Simulation summary

Compound & Space group & Case & Method & Remark & Result & lab value \\
\hline
TiNb$_{2}$MoCo$_{8}$ & P$\bar{4}$m2 & (100) biaxial strain, ε = -2% & DFT (r2SCAN) & doubtful & magnetic moment per atom 1.05 μB/atom & - \\
Ca2Zn3O5 & Immm & - & DFT (PBE) & - & unit-cell parameter a 3.206 Å; unit cell dimension b 4.243 Å; c 18.19 Å; density ρ 4.782 g/cc; average nearest-neighbor distance 2.092 Å; shortest bond length from O to its first coordination sphere 1.920 Å & - \\
YSc$_{5}$In$_{2}$N$_{8}$ & R3m & - & SevenNet-l3i5+D3(BJ) (machine-learned potential) & without LO-TO splitting & highest-frequency Γ mode without LO–TO splitting 671 1/cm & - \\
In$_{2}$AlP$_{2}$As & P3m1 & - & GFN1-xTB (tight binding) & - & volume 24.5 Å³/atom & - \\
CdHfO$_{3}$ & R3c & - & DFT (PBEsol) & - & minimum optical phonon frequency ω$_{min}$ at the Γ point (imaginary modes negative) 81.38 1/cm; ε$_{∞}$ (isotropic average) 4.999; static refractive index n(0) averaged over directions 2.236; birefringence n$_{∥}$ − n$_{⊥}$ relative to the optic axis -0.061 & - \\
double perovskite La$_{2}$MnIrO$_{6}$ & - & - & DFT (r2SCAN) & - & theoretical gap between occupied and unoccupied bands at the sampled k-points (may overestimate the band gap, reported as 0 below 0.1 eV) 0.00 eV & - \\
Co$_{4}$PtGe & P$\bar{6}$m2 & - & DFT (PBEsol) & - & N(E) within ~0.2 eV of E$_{F}$ 1.178 states/eV per atom; spin polarisation of the electronic states near the Fermi level -53.10 %; maximum atom-resolved spin moment 1.632 Bohr magnetons & - \\
ordered W$_{0.25}$Mo$_{0.75}$S$_{0.75}$Se$_{1.25}$ & P3m1 & +3% shear deformation between [0001] and [1$\bar{1}$00] & DFT (r2SCAN) & - & electron effective mass m* 0.60 m0 & - \\
SrWO$_{4}$ & I4$_{1}$/amd & - & DFT (PBE) & - & density ρ 5.327 g/cc; average nearest-neighbor distance 1.918 Å; unit-cell parameter a 7.771 Å; c 6.926 Å; mean bond length between the Sr site and its 8 nearest neighbours 2.652 Å & SrWO4 (scheelite, I41/a): density 6.354 g/cm³ \\
AuCuSn$_{2}$ & Pnnm & [010] axis strained uniaxially by -1% & DFT (r2SCAN) & - & N(E) within ~0.2 eV of E$_{F}$ 0.304 states/eV per atom & - \\
Li$_{2}$SiO$_{3}$ & Cmc2$_{1}$ & (100) biaxial strain, ε = -2.4% & DFT (LDA) & - & unit-cell parameter a 9.421 Å; unit cell dimension b 5.165 Å; c 4.501 Å; density ρ 2.728 g/cc; average nearest-neighbor distance 1.699 Å; shortest bond length from Li to its first coordination sphere 1.868 Å & Li2SiO3 (Cmc21): a = 9.36, b = 5.395, c = 4.675 Å (diffraction, on the paper's own axes); unstrained Li2SiO3 (Cmc21): density 2.52 g/cm³ \\
Cs2NaNiF6 & Fm-3m & - & SevenNet-l3i5 (machine-learned potential) & - & volume 17.0 Å³/atom & - \\
TaNiAl$_{2}$ & I$\bar{4}$m2 & [110] axis strained uniaxially by +1% & DFT (LDA) & - & N(E) within ~0.2 eV of E$_{F}$ 0.750 states/eV per atom; average Fermi velocity 3.172 10⁵ m/s; E(ε) − E(0) 1.042 meV per atom & - \\
VSnSe4 & P2/m & - & optB86b-vdW & - & N(E) within ~0.4 eV of E$_{F}$ 0.560 states/eV per atom; maximum atom-resolved spin moment 0.924 Bohr magnetons & - \\
B2 CoFe & - & (001) biaxial strain, ε = -1.2% & DFT (PBEsol) & - & minimum optical phonon frequency ω$_{min}$ at the Γ point (imaginary modes negative) 252.4 1/cm & - \\
ordered TiS$_{1.5}$Se$_{0.5}$ & - & 2D slab, with the lattice vectors of Mo$_{2}$S$_{3}$Se & DFT (PBEsol) & - & theoretical energy gap 0.00 eV & - \\
ordered Si$_{0.5}$Ge$_{0.2}$Sn$_{0.3}$ & R3m & - & DFT (PBE) & doubtful: it includes the strain energy of another functional's geometry & ΔH$_{f}$ 0.16 eV/atom & - \\
ordered Cd$_{0.25}$Zn$_{0.75}$S$_{0.5}$Se$_{0.5}$ & P3m1 & - & PET-OMAD-S (machine-learned potential) & - & bulk modulus B$_{0}$ 64 GPa & - \\
Cs2AgFeF6 & P-3m1 & - & PBE+U & - & maximum atom-resolved spin moment 4.400 Bohr magnetons & - \\
B2 PtAl & Pm-3m & - & DFT (r2SCAN) & - & N(E) within ~0.2 eV of E$_{F}$ 0.315 states/eV per atom & - \\
ordered Ge$_{0.25}$Si$_{0.75}$ & P$\bar{4}$m2 & (100) biaxial strain, ε = +1.2% & Tersoff (force field) & - & volume 21.0 Å³/atom & - \\
LiCo$_{2}$S$_{2}$O$_{2}$ & Cm & (001) biaxial strain, ε = +2.4% & DFT (PBEsol) & - & longest center-to-vertex distance in the S coordination polyhedron 2.432 Å; ε$_{zz}$ (z normal to the (001) plane) -2.530 % & - \\
ordered Mg$_{0.5}$Zn$_{0.5}$O & P3m1 & [0001] axis strained uniaxially by -2% & DFT (PBE) & - & static k value 7.9 & - \\
rock-salt HfN & - & - & DFT (PBEsol) & - & N(E) within ~0.2 eV of E$_{F}$ 0.294 states/eV per atom; average Fermi velocity 11.31 10⁵ m/s; polycrystalline shear modulus in the Voigt-Reuss-Hill approximation 162.8 GPa; isotropic Young's modulus in the Voigt–Reuss–Hill (VRH) scheme 410.1 GPa; elastic stiffness c11 619.6 GPa; elastic stiffness c12 117.1 GPa & shear modulus 174 GPa (rock salt), Young's modulus 464 GPa (NaCl type), C11 679 GPa (295 K, neutron scattering), C12 119 GPa (295 K, neutron scattering) \\
ordered Cs$_{0.25}$K$_{0.75}$Cl & Pm$\bar{3}$m & (001) biaxial strain, ε = -0.8% & DFT (PBE) & - & E(ε) − E(0) 0.721 meV per atom; average in-plane normal stress (+ tensile, − compressive) -0.313 GPa & - \\
InGaS2 & R3m & -1% biaxial strain in the (0001) plane & r2SCAN+D4 & doubtful & electron effective mass m* 0.20 m0 & - \\
K$_{2}$GeBr$_{6}$ & P4/mnc & - & PBE+D3(BJ) & - & ΔH$_{f}$ -1.32 eV/atom & - \\
ordered AsTeCl$_{0.5}$I$_{0.5}$ & P3m1 & - & PBE+D3(BJ) & - & density ρ 5.501 g/cc; average nearest-neighbor distance 2.823 Å; unit-cell parameter a 3.952 Å; c 12.66 Å; mean bond length between the As site and its 6 nearest neighbours 2.844 Å & - \\
Sr$_{2}$TiSnO$_{6}$ & I4/m & [001] axis strained uniaxially by +1% & rigid-ion Morse (force field) & - & volume 12.8 Å³/atom & - \\
KLaTe$_{2}$ & R$\bar{3}$m & [1$\bar{1}$00] axis strained uniaxially by +3% & LAK & - & theoretical energy gap 2.05 eV & - \\
NaNO$_{2}$ & Imm2 & under uniaxial strain of +2% in the [010] direction, other dimensions fixed & DFT (PBE) & - & electron effective mass m* 3.25 m0 & - \\
RhCoPt$_{2}$ & C2/m & - & SevenNet-l3i5 (machine-learned potential) & - & ΔH$_{f}$ -0.02 eV/atom & - \\